{"formula": "orthorhombic SiGe₇", "sg": "Pmm2, no. 25", "case": "-1% equibiaxial strain in (100)", "xc": "CHGNet 0.3.0 (machine-learned potential)", "cell volume per atom [A^3/atom]": 23.4}
{"formula": "orthorhombic SnS", "sg": "Pnma, no. 62", "case": "under uniaxial strain of +1% in the [001] direction", "xc": "GGA-PBEsol", "E(ε) − E(0) [meV per atom]": 0.155, "uniaxial tensile stress (negative in compression) [GPa]": 0.235}
{"formula": "8H-SiC", "experiment": "SiC (α, hexagonal, P63mc): hole mass 1 m_e", "xc": "PBE+D3", "direction-averaged hole mass mh (harmonic mean) [mₑ]": 0.639}
{"formula": "wurtzite MgTe", "case": "-1% equibiaxial strain in (0001)", "experiment": "unstrained MgTe (P63mc): volume 33.00 Å³/atom (diffraction)", "xc": "DFT-LDA", "cell volume per atom [A^3/atom]": 32.0}
{"formula": "Cd3GaN", "sg": "Pm-3m", "xc": "RPBE", "DOS near EF (about ±0.2 eV) [states/eV per atom]": 0.623, "GH [GPa]": 13.50, "Young's modulus (Voigt–Reuss–Hill average) [GPa]": 37.49, "elastic constant C11 [GPa]": 71.41, "elastic constant C12 [GPa]": 48.77, "elastic constant C44 [GPa]": 15.18}
{"formula": "tetragonal TiSiC₂", "sg": "P4̄m2, no. 115", "xc": "PET-OMat-S (machine-learned potential)", "remark": "without LO-TO splitting", "highest-frequency Γ mode without LO–TO splitting [cm^-1]": 733}
{"formula": "monoclinic Mo₃WS₆Se₂", "sg": "Cm, no. 8", "case": "at a pressure of 4 GPa", "xc": "GFN1-xTB (tight binding)", "direction-averaged hole mass mh (harmonic mean) [mₑ]": 0.725}
{"formula": "orthorhombic RuNbO₄", "sg": "Cmmm, no. 65", "xc": "r²SCAN", "DOS near EF (about ±0.2 eV) [states/eV per atom]": 0.568}